DFT results

Compound; Space group; Theory; Remark; Volume [Å³/atom]; experiment
AlN; F-43m; MACE-MPA-0 (machine-learned potential); -; 10.7; AlN (P63mc): volume 10.43 Å³/atom (diffraction)
bct Sn; I4/mmm; PET-MAD-S 1.6 (machine-learned potential); doubtful: it relaxed to a cell whose proportions differ from the given one's by over 8%; 26.8; volume 29.51 Å³/atom (diffraction)
hcp Fe; -; DFT (LDA); -; 9.5; Fe (Im-3m): volume 11.64 Å³/atom (10 K, diffraction)
SnGe3; Cm; DFT-PBE; -; 27.0; -
ordered Sn0.5Ge0.5Se; P4/mmm; rev-vdW-DF2; -; 24.9; -
Co6Pd; C2/m; MEAM (force field); -; 11.7; -
cubic CaF2; -; r2SCAN+D4; -; 13.3; volume 13.50 Å³/atom (100 K, diffraction)
ordered PdGe0.5Si0.5; Pmc2_1; PET-MAD-S 1.6 (machine-learned potential); -; 15.5; -
wolframite InTaO4; -; MACE-MPA-0+D3(BJ) (machine-learned potential); -; 12.3; volume 11.98 Å³/atom (diffraction)
Mo2SSe3; Pmn21; PET-OMAD-S+D3(BJ) (machine-learned potential); -; 18.1; -
TaNbO5; C2/m; MACE-MPA-0+D3(BJ) (machine-learned potential); -; 14.2; -
ordered Hg0.5Zn0.5Se; P3m1; PET-MAD-S 1.6 (machine-learned potential); -; 26.1; -
hcp Al; P63/mmc; DFT-PBEsol; -; 16.3; Al (Fm-3m): volume 16.60 Å³/atom (diffraction)
NbAl12; Im-3; PET-MAD-S 1.6 (machine-learned potential); -; 17.1; -
SnHfSiO6; P2; DFT (LDA); -; 19.6; -
cubic PbZrO3; Pm-3m; DFT-PBEsol; -; 14.2; PbZrO3 (Pbam): volume 14.27 Å³/atom (100 K, diffraction)
ordered Sn0.125Ge0.125Si0.75O2; C2; MACE-MPA-0 (machine-learned potential); -; 16.6; -
SnP; P-3m1; DFT-PBE; -; 26.2; -
CoRuPt2Ni4Si8; Cm; DFT-r2SCAN; -; 13.0; -
ordered Sn0.5Ge0.5BiSbTe4; C2/m; DFT-PBEsol; -; 30.5; -
ordered Cd0.5Hg0.5Te; Cm; SevenNet-0+D3(BJ) (machine-learned potential); -; 35.0; -
alpha-TiO; C2/m; SevenNet-0 (machine-learned potential); -; 10.8; volume 10.80 Å³/atom (diffraction)
GeSb2Te4; R3m; r2SCAN+rVV10; -; 31.3; -
CsSbF6; R-3; DFT-PBE; -; 20.1; volume 18.62 Å³/atom (diffraction)